Computed values

Rh5B2 (space group C2/c) was studied in r2SCAN, where its number of electrons in occupied 4d states per Rh atom equals 8.1, its DOS-weighted average of E − E_F over occupied Rh 4d states equals -3.00 eV, its number of electrons in occupied 2p states per B atom equals 2.4 and its DOS-weighted average of E − E_F over occupied B 2p states equals -4.75 eV.
Within r2SCAN+U, Co2FeF6 (space group P42/mnm) is found to have a mean local plus induced spin moment per Co atom of 3 μ_B and a mean local plus induced spin moment per Fe atom of 4 μ_B.
Within r2SCAN, Ni2Co3 (space group P4/mmm) is found to have an absorptive part of the interband relative permittivity at 3 eV of 16 and an absorptive part of the interband relative permittivity at 5 eV of 4.0.
Ga3Pt4TiSr2 (space group P-4m2) was studied in r2SCAN, where its DOS(E_F) equals 0.42 per eV per atom.
When GeO2 (rutile, P42/mnm) is measured, the band gap is 4.68 eV (10 K, optical absorption) and the band gap is 4.6 eV. GeO2 (space group Cc) was studied in HSE06, where its calculated minimum direct energy gap equals 5.57 eV and its calculated band-gap energy (incl. SOC) equals 5.54 eV.
Within r2SCAN, ScRb2Si4O10F (space group I4/m) is found to have a valence-band separation E_v1 − E_v2 of 0.00 eV.
PdLaCaSi2 (space group C2/m) was studied in r2SCAN, where its elastic modulus c11 equals 101 GPa, its elastic modulus c12 equals 56.6 GPa, its elastic modulus c13 equals 48.4 GPa, its elastic modulus c22 equals 126 GPa, its elastic modulus c23 equals 60.2 GPa and its elastic modulus c33 equals 128 GPa.
Within r2SCAN, ordered Hf0.5Ti0.5Sb0.5As0.5 (space group P6_3mc) is found to have a reflectance (λ = 450 nm) of 48 %, a reflectance (λ = 550 nm) of 46 %, a reflectance (λ = 633 nm) of 47 % and a reflectance (λ = 650 nm) of 47 %.
Within r2SCAN+U+rVV10, CsKCuCl4 (space group P21/m) is found to have an average net Bader charge per Cs atom of 0.88 e, an average net Bader charge per K atom of 0.86 e, an average net Bader charge per Cu atom of 0.95 e and an average net Bader charge per Cl atom of -0.67 e.
ZrTiSbAs (space group P-6m2) was studied in r2SCAN, where its absorptive part of the interband relative permittivity at 3 eV equals 16 and its absorptive part of the interband relative permittivity at 5 eV equals 9.2.
Within HSE06, PbTc2O3F6 (space group P-3m1) is found to have a calculated band gap of 0.00 eV.
IrSr2C (space group Immm) was studied in r2SCAN+rVV10, where its elastic modulus c44 equals 7.7 GPa, its elastic modulus c55 equals 5.5 GPa and its elastic modulus c66 equals 8.4 GPa.